- strontium nickel fluoride (SrNiF6) (space group R-3, #148): DFT (PBEsol) density 4.016 g/cm³, mean distance to the nearest neighbour 1.868 Å, mean distance from the Sr site to its 6 nearest neighbours 2.466 Å
- Ti2TaMoNb2C6 (space group C2, #5): DFT (r2SCAN) density of states within about 0.4 eV of the Fermi level 0.326 states/eV per atom
- chalcopyrite BeSiAs2 (space group I-42d, #122): DFT (PBEsol) calculated band gap 0.9 eV
- platinum diselenide (space group Pnnm, #58): DFT (PBEsol) density of states within about 0.2 eV of the Fermi level 0.520 states/eV per atom, Drude plasma energy (mean over directions) 3.148 eV, resistivity times mean free path, ρλ (mean over directions) 22.49 10⁻¹⁶ Ω m² [experiment: PtSe2 (P-3m1): plasma energy = 1.09 eV (in the basal plane, at 10 K, from infrared reflectivity, on a single crystal)]
- Y-Pd-Ag compound Y2PdAg (space group P4/mmm, #123), +2% biaxial strain in the (110) plane, other dimensions held: r²SCAN+SOC density of states within about 0.2 eV of the Fermi level 0.739 states/eV per atom, mean in-plane stress, positive in tension 3.229 GPa
- Ti-Rh-Al compound TiRh4Al3 (space group P4/mmm, #123): N12 formation energy -1.0 eV per atom
- Hg2Pb2Te3Se (space group Fmm2, #42): DFT (PBEsol) volume 39 Å³ per atom
- Al-Ag-Cu compound AlAgCu2 (space group P2/m, #10), on the lattice of NiAgCu2: hybrid DFT (HSE06) calculated band gap 0.0 eV
- MnCoP4 (space group P2/m): DFT (r2SCAN) formation energy -0.5 eV per atom
- Sr6Ir3Zn2Cd (space group Cm): MACE-MPA-0 (machine-learned potential) bulk modulus 23 GPa
- calcium silver selenide (CaAg2Se2) (space group I4/mmm, #139): PET-OMat-S (machine-learned potential) (remark: without LO-TO splitting) highest zone-center phonon frequency 162 cm⁻¹
- Ca2Au2AsP (space group P3m1, #156): DFT (PBEsol) formation energy -0.9 eV per atom
- In6GaN2As5 (space group R3m, #160): PET-OMAD-S (machine-learned potential) volume 24 Å³ per atom
- SbNO (space group Cc, #9), -0.5% biaxial strain in the (001) plane: PET-OMat-S (machine-learned potential) volume 21 Å³ per atom
- MgH4O2BrCl (space group Cm, #8): SOGGA11-X volume 15 Å³ per atom
- yttrium scandium indium nitride (YSc2In3N6) (space group P-3m1, #164): DFT (PBEsol) volume 12 Å³ per atom
- lanthanum gallium oxide (La7GaO12) (space group P1, #1): DFT (r2SCAN) hole mass (harmonic mean over directions) 5.570 m_e, shear modulus (Hill average) 40.50 GPa, Young's modulus (Hill average) 107.5 GPa, highest zone-centre vibration of the computed cell 583.8 cm⁻¹, Poisson's ratio (Hill average) 0.327, longitudinal speed of sound in a polycrystal 4.973 km/s
- tetragonal SiS2 (space group I-42d): DFT (r2SCAN) volume 22 Å³ per atom [experiment: volume = 21.34 Å³/atom (diffraction)]
- BaSrScSbO6 (space group Cm, #8): DFT (LDA) (remark: doubtful: it includes the strain energy of another functional's geometry) formation energy -3.0 eV per atom
- Cd4HgSeTe4 (space group R3m): DFT (r2SCAN) formation energy -0.5 eV per atom
- Mg-Ag-Al compound MgAgAl4 (space group C2/m, #12), +0.8% biaxial strain in the (001) plane: hybrid DFT (HSE06) calculated band gap 0.0 eV
- Cs5AuO2Se (space group P4/mmm, #123): DFT (LDA) mean electron effective mass 0.90 electron masses
- CsCl-type TiRu, +2.25% shear strain between [001] and [110]: DFT (LDA) (remark: without LO-TO splitting) highest zone-center phonon frequency 244 cm⁻¹
- beryllium zinc cadmium telluride (BeZn2CdTe4) (space group P-42m, #111): PET-OMat-S (machine-learned potential) elastic constant C44 28.52 GPa, Poisson's ratio (Hill average) 0.291, longitudinal speed of sound in a polycrystal 3.662 km/s, transverse speed of sound in a polycrystal 1.989 km/s, elastic Debye temperature 214.4 K
- Ta-Ir compound TaIr (space group P4/mmm, #123): RPA@r²SCAN formation energy -0.6 eV per atom
- MgLu3Y2 (space group P4/mmm): SevenNet-l3i5 (machine-learned potential) volume 29 Å³ per atom
- Eu-Mg-Au compound EuMg2Au (space group Cmcm, #63): PBEsol+SOC net magnetic moment 1.7 μB per atom
- AgInP2Se5S (space group P1, #1): DFT (LDA) volume 23 Å³ per atom
- HfOsP (space group P-62m), on the lattice of TiOsP: HSEsol calculated band gap 0.0 eV [experiment: unstrained HfOsP (Fe2P type, P-62m): band gap = 0 eV (a metal, no gap)]
- Hf-Zr-Ni-Cu compound HfZrNi4Cu6 (space group Immm, #71): hybrid DFT (HSE06) calculated band gap 0.0 eV
- Cu2ZnIn2Se4S (space group Cm): DFT (PBEsol) shear modulus (Hill average) 24.41 GPa, Young's modulus (Hill average) 65.10 GPa, highest zone-centre vibration of the computed cell 312.7 cm⁻¹, energy of mixing from Cu2ZnIn2S5 and Cu2ZnIn2Se5 in the Cm structure 0.770 meV/atom, Poisson's ratio (Hill average) 0.333, longitudinal speed of sound in a polycrystal 4.192 km/s
- La2AsSe (space group Pmmn, #59): DFT (PBEsol) lattice constant a 4.295 Å, lattice constant b 6.056 Å, lattice constant c 8.588 Å, density 6.418 g/cm³, mean distance to the nearest neighbour 3.004 Å